We ran LDA on tetragonal rutile vanadium(IV) oxide (001) (d_slab = 5.4 Å) and found that its mean distance to the nearest neighbour is 1.779 Å, its distance between the film's outermost nuclei is 4.269 Å and its shortest distance between two atoms is 1.742 Å.
Experiment gives TiO2 (P42/mnm) a volume of 10.39 Å³/atom (300 K, diffraction). We ran MACE-MPA-0 (machine-learned potential) on titanium(IV) oxide [P6_3/mmc] and found that its volume is 25 Å³ per atom.
When a 2D slab of chromic iodide [P3_112] (2 layers thick) is calculated with PBE+D3(BJ), the largest spin moment on one atom is 2.922 μB.
When a 2D slab of WMoTe4 (tungsten molybdenum telluride) [Pmma] (2 layers thick) is calculated with HSE06@PBE, the calculated smallest direct gap is 1.423 eV.
We ran PBEsol on a neutral oxygen vacancy defect (VO) (next to 3 Al and 1 Mg) in MgCdAl4O8 (magnesium cadmium aluminum oxide) [F-43m] (28-atom host supercell, chemical potentials taken from the elemental phases) and found that its formation energy is 6.8 eV.
When SiO2 (amorphous) is measured, the electron affinity is 0.9 eV (300 K, approximate). We ran PBE on α-cristobalite silicon(IV) oxide (001) (d_slab = 8.8 Å) and found that its electron affinity is 4.4 eV.
We ran PBEsol on the (110) surface of VPtNi [Pmmm] (6.4 Å film) and found that its work function is 5.1 eV.
When SnGe3Te4 [Cm] is calculated with PET-OMAD-S (machine-learned potential), the volume is 27 Å³ per atom.
We ran AM05 on a neutral silicon vacancy defect (VSi) (site 2 of 2) in ZrHfSi2O8 [I-4m2] (36-atom host supercell, chemical potentials taken from the elemental phases) (remark: doubtful: it includes the strain energy of another functional's geometry) and found that its formation energy is 14.7 eV.
As measured, bulk LiNbO3 (R3c) has a smallest direct gap of 3.9 eV (single crystal, 298 K, direct transition). When the (11-20) surface of ferroelectric LiNbO3 [R3c] (5.1 Å film) is calculated with GLLB-SC, the calculated smallest direct gap is 6.024 eV.
When a 2D slab of ReAg2Cl6 (rhenium silver chloride) [R-3] (2 layers thick) is calculated with rev-vdW-DF2, the cleavage energy is 0.3 J/m².
Measurements on bulk SnSe (orthorhombic (GeS-type, Pnma)) find a smallest direct gap of 1.07 eV (single crystal, 20 K, photoreflectance). We ran LDA on a 2D slab of α-stannous selenide (1 monolayer) and found that its calculated smallest direct gap is 1.136 eV.